Computed values

Ag2GaAlS4 (space group I-4), +2.4% biaxial strain in the (001) plane, other dimensions held / WC / calculated smallest direct gap: 1.316 eV
PtNi (space group P3m1), +0.8% (11-20) biaxial strain / PBE / density of states within about 0.2 eV of the Fermi level: 1.546 states/eV per atom / spin polarisation near the Fermi level: -64.45 % / largest spin moment on one atom: 0.829 μB / energy relative to the unstrained cell: 1.921 meV/atom / mean in-plane stress, positive in tension: 2.901 GPa [experiment: unstrained Ni0.5Pt0.5 (alloy, Fm-3m): ordered moment 0.28 μB (for Ni, magnetic diffuse neutron scattering)]
SnNi (space group Pm-3m) / SevenNet-l3i5 (machine-learned potential) / volume: 17 Å³/atom [experiment: SnNi (P63/mmc): volume 18.18 Å³/atom (diffraction)]
PtHfS4 (space group P2/m), -4.5% [001] uniaxial strain / revTPSS (remark: doubtful) / electron effective mass: 0.44 m_e
NiIr2PtSi4 (space group Pm) / r2SCAN / density of states within about 0.2 eV of the Fermi level: 0.164 states/eV per atom
LiScSe2 (space group Imma) / SevenNet-l3i5+D3(BJ) (machine-learned potential) / formation energy: -1.6 eV/atom
Nb2NiPb3O9 (space group Cm) / r2SCAN / calculated gap between filled and empty bands at the mesh's k-points, which can be wider than the band gap (0 if under 0.1 eV): 1.99 eV
Si2CGe (space group Cm), -0.5% (001) biaxial strain / rVV10 / density of states within about 0.2 eV of the Fermi level: 0.382 states/eV per atom / mean in-plane stress, positive in tension: -0.361 GPa
InBa2SbSe5 (space group Cmc2_1) / PBEsol / longest distance from In to its first shell of neighbours: 2.668 Å
AlB2-type NbB2 (space group P6/mmm) / PBEsol / elastic Debye temperature: 880.5 K [experiment: Debye temperature 720 K (300 K)]
GeSi3O8 (space group Cmmm) / PBEsol / calculated smallest direct gap: 3.865 eV
NbTa4C5 (space group R-3m), -1.5% (0001) biaxial strain / PET-MAD-S 1.6 (machine-learned potential) / volume: 11 Å³/atom
TaHfC2 (space group Cm), under biaxial strain of -3% in the (001) plane, other dimensions fixed / r2SCAN (remark: doubtful) / energy relative to the unstrained cell: 54.15 meV/atom
cubic PbHfO3 (space group Pm-3m), started as Pmmm / PBEsol / energy relative to the Pm-3m structure: 0.00 meV/atom
Hf2TiO6 (space group P-3m1) / PBEsol / formation energy: -3.3 eV/atom
FeCdMg2O4 (space group P4/mmm), under 7.5 GPa / PBEsol / calculated band gap: 0.0 eV